DFT results

Q: What does PBE+D3(BJ) give for a 2D sheet of Sn3Se5S?
A: The computed E_g is 0.93 eV.

Task: estimate the DFT-PBEsol result for a neutral V_Sn center (site 1 of 4) in trigonal Sn2SiGe3 (P3m1) (36-atom cell, from the pure elements) (remark: doubtful).
Answer: ΔE_f 2.09 eV

Task: estimate the DFT-PBE result for monoclinic ordered Zn3Al1.5Ga0.5O6 (Pm).
Answer: mean separation ⟨d⟩ between gallium and its 5 closest neighbors 1.929 Å and mean separation ⟨d⟩ between aluminum and its 5 closest neighbors 1.981 Å

Q: What does DFT-PBE give for hexagonal PrH3O3?
A: The total magnetic moment per atom is 0.29 Bohr magnetons per atom.

Q: What does PET-OMAD-S+D3(BJ) (machine-learned potential) give for trigonal ordered In0.25Ga0.75As (P3m1)?
A: The formation energy is -0.21 eV atom⁻¹.

Task: estimate the DFT-r2SCAN result for HfMoO5 (Cm) (remark: doubtful: the cells may differ in a second way, such as a distortion that only some of them made, so their differences needn't come from the stated change).
Answer: computed direct band gap 1.025 eV

Task: estimate the DFT (LDA) result for a (001) slab of sellaite (MgF2) (7.5 Å film).
Answer: electron affinity (EA) 2.01 eV

Q: What does DFT-r2SCAN give for tetragonal RuTiSn2Ba4O12 (I4/mmm) (remark: doubtful: it includes the strain energy of another functional's geometry)?
A: The ΔH_mix relative to Ba2SnTiO6 (P4/mmm) and Ba2SnRuO6 (P4/mmm) is -3.944 meV atom⁻¹.

Task: estimate the optB86b-vdW result for a neutral Zn-on-Al antisite in ZnAl (R-3m) (50-atom cell, Zn-rich) (remark: doubtful: it includes the strain energy of another functional's geometry).
Answer: ΔE_f 0.11 eV

Task: estimate the PBE+D3(BJ) result for a 2D sheet of hexagonal MoSSe (P63mc) (3 layers) (remark: doubtful: the gap is so narrow that the bands may be inverted).
Answer: electron effective mass 0.70 mₑ

Task: estimate the DFT-PBEsol result for monoclinic ordered NiGe0.5Si0.5 (P21).
Answer: formation energy -0.34 eV atom⁻¹

Measurements on WN (P-6m2) find a = 2.893, c = 2.826 Å (hexagonal, WC type (Bh), possibly oxygen-containing) and a density of 15940 kg/m³, or 15.94 g/cm³ (hexagonal).
Task: estimate the DFT-PBEsol result for delta-WN (P-6m2).
Answer: length of lattice vector a 2.846 Å, c-axis lattice parameter 2.880 Å, theoretical density 16.26 g cm⁻³, mean nearest-neighbor separation 2.185 Å and mean separation ⟨d⟩ between tungsten and its 6 closest neighbors 2.185 Å

Measurements on TaN (phase not stated) find a work function of 4.3 eV (film, approximate, gate metal).
Q: What does optB86b-vdW give for a (11-20)-oriented WC-type TaN surface (8.8 Å film)?
A: The WF is 4.66 eV.

When TaNaO3 (orthorhombic perovskite, Pnma) is measured, the formation enthalpy is -1378 kJ/mol (powder, 298 K, oxide melt solution calorimetry with thermochemical cycle).
Q: What does DFT (LDA) give for rhombohedral TaNaO3 (R-3) (remark: doubtful: it includes the strain energy of another functional's geometry)?
A: The formation energy is -2.91 eV atom⁻¹.

Q: What does DFT-r2SCAN give for a (0001)-oriented rhombohedral CuMgO3 surface (R-3) (9.1 Å film)?
A: The electron affinity (EA) is 7.46 eV.

In experiments on CdTe (F-43m), the electron affinity is 4.28 eV.
Task: estimate the HSE06@PBE result for the (10-10) surface of wurtzite CdTe (P63mc) (7.9 Å film).
Answer: electron affinity (EA) 3.59 eV